{"compound": "ZrSe2", "space_group": "P-6m2", "system": "sheet, 2 layers", "method": "DFT (LDA)", "remark": "doubtful: the result may have an error that comes from the set-up or the analysis", "CBM depth below vacuum [eV]": 5.6, "observed": "ZrSe2 (P-3m1): electron affinity 5.02 eV ((001) face, photoemission threshold minus known band gap)"}
{"compound": "CdZn2Se3", "space_group": "Cc", "system": "(010) surface, 12.3 Å film", "method": "DFT (LDA)", "CBM depth below vacuum [eV]": 4.6}